Calculations on EuGe2-type CaSi₂ [No. 164] with DFT (PBEsol) yield a DOS within ~0.2 eV of EF of 0.198 states/eV per atom and a mean magnitude of the group velocity on the Fermi surface of 6.478 10⁵ m/s. With r2SCAN meta-GGA, we obtain for the Hg_Al defect in trigonal ordered Ga₀.₅Al₀.₅As [No. 156] (1-in-9 doping, with -0.8% equibiaxial strain parallel to (0001)) (remark: doubtful: it includes the strain energy of another functional's geometry) a substitution energy E_sub of 2.32 eV. With DFT (PBE), we obtain for the (001) surface of Au3In [Pmmn] (10.2 Å film) (remark: doubtful: it includes the strain energy of another functional's geometry) an E_surf of 0.45 J/m2. With DFT (PBEsol), we obtain for RuCoNiCu [I-4m2] an atomic volume of 11.3 A^3/atom. With DFT (PBE), we obtain for a (100) slab of orthorhombic RhIrO₄ [No. 65] (6.4 Å thick layer) a workfunction of 6.30 eV. Calculations on a 2D sheet of monoclinic ReWS₄ [No. 6] (thickness 1 layer) with DFT-LDA yield a DOS within ~0.2 eV of EF of 0.491 states/eV per atom. With DFT (PBE), we obtain for the (11-20) surface of Ga4AlSb5 [R3m] (6.6 Å film) an EA of 4.53 eV. With DFT (PBE), we obtain for tetragonal CoNiSi₄ [No. 123] a DOS within ~0.4 eV of EF of 0.191 states/eV per atom. Calculations on a sheet of CrI3 with DFT (PBEsol) yield an EA of 4.36 eV. Calculations on the V_Se (q = 0) defect (site 1 of 4) in trigonal ordered Hf₀.₅Zr₀.₅Se₂ [No. 164] (vs. pure elements, 36 atoms/cell) with DFT-LDA (remark: doubtful: it includes the strain energy of another functional's geometry) yield a defect formation enthalpy ΔHf of 3.21 eV. With DFT (PBE), we obtain for cubic AlAs a maximum phonon frequency at Γ (simulation cell) of 376.1 cm⁻¹. With revPBE, we obtain for a (110) slab of orthorhombic IrCo₂Ni [No. 47] (6.3 Å thick layer) (remark: not the ground state) a DOS within ~0.2 eV of EF of 1.405 states/eV per atom, a spin polarization around the Fermi energy of -31.00 % and a largest local magnetic moment (spin contribution) of 1.867 μB. With SevenNet-0+D3(BJ) (machine-learned potential), we obtain for tetragonal BaPbTi₂O₆ [No. 107] an alloy formation enthalpy from the P4mm parent compounds PbTiO₃ and BaTiO₃ of 0.629 meV/atom. Calculations on the Sb_Sn defect (site 2 of 3) in tetragonal Ir₅Sn₇ [No. 107] (4.76% Sb substitution) with DFT (PBE) (remark: doubtful) yield a DOS within ~0.4 eV of EF of 0.343 states/eV per atom. Calculations on PtAg2Au3 [P4mm] with WC yield a DOS within ~0.4 eV of EF of 0.358 states/eV per atom. Calculations on the W_Nb defect (next to 6 N) in trigonal TaNb₂CN₂ [No. 156] (1 out of 8) with r2SCAN meta-GGA yield an a of 2.973 Å, a c of 8.612 Å, a doped-site bond distance d_avg, averaged over the 6 nearest neighbours of 2.188 Å and a volume change per atom of -0.589 %. With DFT (PBEsol), we obtain for a (100) slab of monoclinic Ta₂NbC₃ [No. 12] (13.3 Å thick layer) an E_surf of 1.74 J/m2. With DFT (PBEsol), we obtain for tetragonal MnFeCo [No. 107] a minimum optical phonon frequency ω_min at the Γ point (imaginary modes negative) of 237.8 cm⁻¹. Calculations on CuInSSe [R3m] with DFT (PBE) yield an atomic volume of 23.4 A^3/atom. With PBE+D3(BJ), we obtain for Mg2SnBr6 [C2/m] a hole eff. mass (directional harmonic avg.) of 0.947 m0. Calculations on a (101) slab of tetragonal HfWO₄ [No. 123] (11.5 Å thick layer) with DFT-LDA (remark: doubtful: it includes the strain energy of another functional's geometry) yield an E_surf of 1.32 J/m2. Calculations on a (112̄0) slab of rhombohedral TaNb₂HfC₃ [No. 160] (6.3 Å thick layer) with DFT (PBE) yield a DOS within ~0.2 eV of EF of 0.540 states/eV per atom. With PW91, we obtain for hexagonal Mg₁₇La₂ [No. 194] a DOS within ~0.4 eV of EF of 0.456 states/eV per atom. Calculations on the S_W (q = 0) defect (site 1 of 2) in orthorhombic NbW₂MoS₈ [No. 25] (calculated in a cell of 24 atoms) with DFT-LDA yield a DOS within ~0.4 eV of EF of 0.189 states/eV per atom. Calculations on hexagonal RbBa₂PCl₂ [No. 187] with DFT (PBE) yield an electron effective mass m* of 0.37 m0. Calculations on the Pb_Al defect (site 2 of 2) in monoclinic Zn₃Al₂SnO₈ [No. 8] (1 out of 4) with DFT (PBEsol) yield a substitution energy E_sub of 6.89 eV. Calculations on the (010) surface of Mg3ZnCd2Te6 [Cm] (6.8 Å film) with HSE06@PBE yield a calculated Eg^dir of 2.612 eV. Calculations on a film, in (112̄0) orientation, of ordered InP₀.₅Sb₀.₅ (t_film ≈ 9 Å, surface ∥ parent {110}_cubic, outermost Sb → Bi) with PBE+D4 yield a calculated Eg^dir of 0.798 eV. Calculations on rhombohedral Tl₃AsSe₃ [No. 160] with DFT (PBEsol) (remark: doubtful: the gap is so narrow that the bands may be inverted) yield a hole eff. mass (directional harmonic avg.) of 0.263 m0. With PET-OMat-S (machine-learned potential), we obtain for wurtzite InAs [P63mc] an atomic volume of 29.7 A^3/atom. In experiments on InAs (F-43m), the volume is 27.79 Å³/atom (diffraction). Calculations on B4P3N [P-43m] with GFN1-xTB (tight binding) yield an electron effective mass m* of 0.93 m0. Calculations on a 2D sheet of monoclinic ordered W₀.₅Mo₀.₅Te₂ [No. 8] (thickness of 3 layers) with BLYP (remark: doubtful) yield a VBM depth below vacuum of 4.43 eV.